Simulation summary

| Crystal | Space group | System | Functional | Result | expt. |
|---|---|---|---|---|---|
| Ga2MnV17Ge4 | No. 25 | - | DFT (PBE) | largest on-site spin moment 0.000 μB | - |
| MgBrI | No. 156 | +1.6% uniaxial strain along [11-20] | PBE+D3(BJ) | average volume per atom 30.1 Å3/atom | - |
| Cu4Ni3 | No. 139 | at 12 GPa | DFT (PBEsol) | average volume per atom 10.3 Å3/atom | - |
| Al4Pt2Ru2Mo | No. 156 | - | PET-OMat-S (machine-learned potential) | formation energy from the elements -0.29 eV per atom | - |
| Tl | Fm-3m | +4.5% shear strain between [001] and [110] | MACE-MPA-0 (machine-learned potential) | strain energy 1.552 meV atom⁻¹; shearing stress 0.354 GPa | - |
| Ni2Fe | No. 139 | - | AM05 | density of electronic states g(E) within roughly 0.2 eV on either side of the Fermi level 0.849 states/eV per atom; average electron speed at the Fermi level 3.517 10⁵ m/s; spin polarisation near the Fermi level -50.99 %; largest on-site spin moment 2.482 μB; structural energy difference relative to the Cmmm form 16.88 meV atom⁻¹ | - |
| barium yttrium tantalate (Ba2YTaO6) | No. 123 | on the lattice of Ba2YBiO6 | HSEsol | calculated smallest valence-to-conduction band gap at the same k-point 4.285 eV | unstrained Ba2YTaO6 (Fm-3m): band gap = 4.6 eV (powder, diffuse reflectance) |
| MoHfV2S8 | No. 65 | - | SCAN | net spin moment 0.31 μB per atom | - |
| nickel monosilicide (NiSi) | No. 59 | - | PET-OMat-S (machine-learned potential) | average volume per atom 11.6 Å3/atom | NiSi (Pnma): volume = 12.10 Å³/atom (diffraction) |
| V3MnLi2O8 | No. 160 | on the lattice of Li2MnNb3O8 | r2SCAN meta-GGA | net spin moment 0.57 μB per atom | - |
| SnBaCs2Br2Cl4 | No. 139 | - | rev-vdW-DF2 | formation energy from the elements -1.96 eV per atom | - |
| Fe3TeO6 | No. 146 | - | DFT (PBEsol) | average volume per atom 10.8 Å3/atom | - |
| Cr2SO9 | No. 65 | - | DFT (PBE) | average volume per atom 11.9 Å3/atom | - |
| calcium cyanamide (CaCN2) | No. 166 | -0.5% biaxial strain in the (0001) plane | DFT (PBEsol) | average volume per atom 14.2 Å3/atom | unstrained CaCN2 (R-3m): volume = 14.54 Å³/atom (diffraction) |
| L12 Pt3Sn | Pm-3m | at 2 GPa | r2SCAN meta-GGA | density of electronic states g(E) within roughly 0.2 eV on either side of the Fermi level 0.271 states/eV per atom; average electron speed at the Fermi level 3.234 10⁵ m/s | - |
| In3AlAs2Bi2 | No. 8 | - | DFT (PBE) | In-site bond length averaged over the 4 nearest neighbours 2.811 Å | - |